crystal  symmetry  system  method  remark  result  lab value
rutile-type silicon(IV) oxide  -  chromium substituting for silicon, 1 in every 16 substituted  SOGGA11-X  -  calculated max. energy gap near EF 4.392 eV; calculated HOMO-LUMO gap 4.392 eV; net magnetic moment of the simulation cell (spin only) 2 μB; largest on-site spin moment 1.984 μB  undoped SiO2 (P42/mnm): optical gap 8.75 eV (single crystal, 290 K, optical absorption threshold)
Ga8As5Sb3  Pmm2  neutral vacancy on the gallium sublattice (site 3 of 6), 32-atom host supercell  DFT-HSE06  -  calculated max. energy gap near EF 0.494 eV; calculated HOMO-LUMO gap 0.000 eV  -
AlGaMgSe3Te  P1  neutral gallium antisite on the aluminum site, 35-atom host supercell  optB88-vdW  -  calculated max. energy gap near EF 1.790 eV; calculated HOMO-LUMO gap 1.790 eV  -
Zn2MgS2Se  Cm  tellurium substituting for sulfur (next to 1 Mg and 3 Zn), 1 in every 12 substituted  DFT-HSE06  -  calculated max. energy gap near EF 3.074 eV; calculated HOMO-LUMO gap 3.074 eV  -
wolframite-type nickel(II) molybdate  P2/c  antimony substituting for nickel, 1 in every 4 substituted  DFT-HSE06  doubtful  calculated max. energy gap near EF 1.359 eV; calculated HOMO-LUMO gap 0.169 eV; net magnetic moment of the simulation cell (spin only) 5 μB; largest on-site spin moment 1.702 μB  undoped NiMoO4 (P2/c): band gap 1.7 eV (polycrystal, 295 K, optical reflectance edge)
Sn2Zn3MgO8  Imm2  neutral vacancy on the zinc sublattice (6-fold site), 28-atom host supercell  DFT (LDA)  doubtful: the moment doesn't fit the electron count, so bands are partly filled on this k-mesh  calculated max. energy gap near EF 1.249 eV; calculated HOMO-LUMO gap 0.000 eV  -
zinc-blende carborundum  -  vanadium substituting for silicon, 6.25% V doping  DFT-r2SCAN  doubtful: the run may have ended in a false, metastable or unconverged electronic or spin state  calculated max. energy gap near EF 1.505 eV; calculated HOMO-LUMO gap 0.000 eV  undoped SiC (3C, F-43m): band gap 2.2 eV (298 K)
BaLa2SnO6  P21/c  Pb substituting for Sn, 1 in 4  DFT-HSE06  -  calculated max. energy gap near EF 4.224 eV; calculated HOMO-LUMO gap 4.224 eV  -
VCaF5  C2/c  oxygen substituting for fluorine (site 3 of 3), 1 in every 20 substituted  HISS  -  calculated max. energy gap near EF 5.008 eV; calculated HOMO-LUMO gap 5.008 eV; net magnetic moment of the simulation cell (spin only) 7 μB; largest on-site spin moment 1.639 μB  -
PbThRb2S4  P2/m  neutral lead antisite on the thorium site, 32-atom host supercell  DFT-r2SCAN  doubtful: the moment doesn't fit the electron count, so bands are partly filled on this k-mesh  calculated max. energy gap near EF 2.543 eV; calculated HOMO-LUMO gap 0.000 eV  -
GaCuMg2S4  I-42m  platinum substituting for copper, 1 in every 5 substituted  HISS  doubtful  calculated max. energy gap near EF 2.331 eV  -
beta-lanthanum disulphide  -  selenium substituting for sulfur (site 2 of 3), 1 in every 32 substituted  GW (G₀W₀@r2SCAN)  -  calculated max. energy gap near EF 1.143 eV; calculated HOMO-LUMO gap 1.143 eV  -
magnesium chromite  Cmcm  -  DFT-HSE06  not the ground state  calculated max. energy gap near EF 3.296 eV; calculated HOMO-LUMO gap 3.296 eV; largest on-site spin moment 2.582 μB  MgCr2O4 (Fd-3m): optical gap 1.95 eV (nanostructure, diffuse reflectance); MgCr2O4 (I41/amd): ordered moment 2.08 μB (for Cr, neutron diffraction)
V2Y2O7  C2/m  -  r2SCAN+D3(BJ)-ATM  -  calculated max. energy gap near EF 2.528 eV; calculated HOMO-LUMO gap 0.436 eV  -
LaGe2TaO8  I-4  -  DD-RSH-CAM  -  calculated max. energy gap near EF 6.060 eV; calculated HOMO-LUMO gap 6.060 eV  -
Zn3Rb6PTe5  P1  intermediate pair  DFT-HSE06  -  calculated max. energy gap near EF 1.250 eV; calculated HOMO-LUMO gap 1.210 eV; net magnetic moment of the simulation cell (spin only) 2 μB; largest on-site spin moment 0.473 μB; pairwise interaction energy ΔE_int (positive = repulsive) 0.003 eV  -
MgCd3S3Te  Cm  -  DFT-HSE06  -  calculated max. energy gap near EF 1.473 eV; calculated HOMO-LUMO gap 1.473 eV  -
chalcopyrite AgGaSe2  I-42d  -  DSH  -  calculated max. energy gap near EF 1.836 eV; calculated HOMO-LUMO gap 1.836 eV  band gap 1.7 eV (optical absorption edge)
boron nitride  P-6m2  gold substituting for boron (site 1 of 2), 5.56% Au doping  DSH  doubtful  calculated max. energy gap near EF 3.083 eV  undoped BN (P-6m2): optical gap 6.04 eV (deep-UV cryogenic micro-photoluminescence of the exciton)
TaRb3S2Se2  Fmm2  neutral vacancy on the rubidium sublattice (next to 4 S and 2 Se), 32-atom host supercell  DFT-HSE06  doubtful: the run may have ended in a false, metastable or unconverged electronic or spin state  calculated max. energy gap near EF 3.174 eV; calculated HOMO-LUMO gap 0.000 eV  -
α-PbO2-type germanium(IV) oxide  -  selenium substituting for germanium, 1 in every 8 substituted  DFT-HSE06  -  calculated max. energy gap near EF 3.290 eV; calculated HOMO-LUMO gap 3.290 eV  undoped GeO2 (rutile, P42/mnm): band gap 4.68 eV
GaInSc2O6  R3  neutral vacancy on the indium sublattice, 40-atom host supercell  mBJ  doubtful  calculated max. energy gap near EF 2.627 eV  -
MgPbSSe  P2/m  neutral S vacancy, 32-atom cell  DFT-r2SCAN  -  calculated max. energy gap near EF 0.786 eV; calculated HOMO-LUMO gap 0.786 eV  -
cubic perovskite URbO3  -  sodium substituting for rubidium, 1 in every 8 substituted  DFT-HSE06  doubtful  calculated max. energy gap near EF 3.404 eV  -